Computed values

Calculations on Ba2SrO3 in Immm with SevenNet-0 (machine-learned potential) yield a Hill shear modulus of 33.51 GPa, a VRH Young's modulus of 86.29 GPa, a VRH Poisson's ratio of 0.288, a polycrystalline longitudinal elastic wave velocity v_l of 4.515 km/s, a speed of sound (shear waves, polycrystal) of 2.465 km/s and a Debye temperature derived from elastic moduli of 298.6 K.
Calculations on Cu2Ga2S3Se in Cm with rVV10 yield a mean atomic volume of 20 Å^3/atom.
Calculations on YScCTe in P63mc with DFT (LDA) yield a density of states within about 0.2 eV of the Fermi energy of 0.280 states/eV per atom.
With DFT-HSE06, we obtain for Hf3AgCu2 in P4/mmm a computed VBM–CBM gap of 0.0 eV.
Calculations on LiCuZn2 in P63/mmc with DFT (LDA) yield a density of states within about 0.2 eV of the Fermi energy of 0.400 states/eV per atom.
With DFT-HSE06, we obtain for Nb2PtAl3 in P63/mmc a mean atomic volume of 15 Å^3/atom.
With DFT-PBEsol, we obtain for MgZn4SeTe4 in Imm2 (lattice fixed to that of CdZn4SeTe4) (remark: doubtful) an orientationally averaged electronic relative permittivity ε_r,∞ of 8.025 and a n_avg (long-wavelength limit, mean over directions) of 2.833.
With DFT-PBEsol, we obtain for M'-yttrium tantalate ((010) plane strained biaxially by -1.5%) a mean atomic volume of 12 Å^3/atom. As measured, unstrained YTaO4 (P2/c) has a volume of 12.21 Å³/atom (diffraction).
Calculations on Cd3Hg3Se5Te in P3m1 (-1.5% (10-10) biaxial strain, out-of-plane dimension fixed) with DFT-r2SCAN (remark: without LO-TO splitting) yield a maximum zone-center phonon frequency (no LO-TO splitting) of 195 cm-1.
With DFT-r2SCAN, we obtain for cadmium metastannate in P21/m (-0.75% axial strain in the [010] direction) a longest O–neighbour distance in the first coordination sphere of 2.268 Å and a mean lateral strain ε_lat of 0.183 %.
With DFT-r2SCAN, we obtain for CaCuSn in P4/nmm a lowest zone-center optical phonon frequency (negative if imaginary) of 45.02 cm-1.
Calculations on Au2ZnSiTe4 in I-4 with DFT-HSE06 yield a mean atomic volume of 29 Å^3/atom.
With DFT-PBEsol, we obtain for Ge5C3 in I-42m an elastic modulus C33 of 235.8 GPa, an elastic modulus C44 of 134.2 GPa, a VRH Poisson's ratio of 0.192, a Vickers hardness (empirical model) of 16.17 GPa, a polycrystalline longitudinal elastic wave velocity v_l of 6.927 km/s and a speed of sound (shear waves, polycrystal) of 4.278 km/s.
Calculations on NbNi2Cu in P4/mmm (lattice fixed to that of NbIr2Cu) with HISS (remark: doubtful) yield a lowest zone-center optical phonon frequency (negative if imaginary) of 135.0 cm-1.
With rev-vdW-DF2, we obtain for Pd2CuZn6 in P-62m a mean atomic volume of 14 Å^3/atom.
Calculations on B19 WIr ((100) plane strained biaxially by +0.75%) with SCAN yield a mean atomic volume of 15 Å^3/atom. Experimentally, unstrained WIr (Pmma) has a volume of 14.78 Å³/atom (diffraction).
With mBEEF, we obtain for Ag2Ni3In in R-3m (remark: doubtful: it includes the strain energy of another functional's geometry) a heat of formation of 0.1 eV/atom.
Calculations on In2PBi in I-42d with DFT-r2SCAN yield a lowest zone-center optical phonon frequency (negative if imaginary) of 36.27 cm-1.
Calculations on SnMoS4 in Cm (on the lattice of SnMoSe4) with r²SCAN+rVV10 (remark: without LO-TO splitting) yield a maximum zone-center phonon frequency (no LO-TO splitting) of 367 cm-1.
With DFT (LDA), we obtain for LaAu2AgAl2 in P-3m1 (lattice fixed to that of SrAu2AgAl2) a density of states within about 0.2 eV of the Fermi energy of 0.529 states/eV per atom.
With BEEF-vdW, we obtain for HfZr2NbN4 in Pmmm a heat of formation of -1.5 eV/atom.
With DFT-PBEsol, we obtain for Mn2NiAl3 in P4/mmm a density of states within about 0.2 eV of the Fermi energy of 0.492 states/eV per atom, a spin polarisation in the vicinity of the Fermi level of -31.01 %, a Hill shear modulus of 86.56 GPa, a VRH Young's modulus of 218.0 GPa, an elastic modulus C11 of 287.3 GPa and an elastic modulus C12 of 76.23 GPa.
With DFT-HSE06, we obtain for Cd3HgTe4 in R3m a computed VBM–CBM gap of 0.9 eV. Experimentally, Cd0.75Hg0.25Te (alloy, F-43m) has an optical gap of 1.03 eV (film, electrodeposited, annealed at 300 C, optical absorption).
Calculations on TiSiC2 in R3m (under an applied pressure of 3 GPa) with HSEsol yield a computed VBM–CBM gap of 2.1 eV.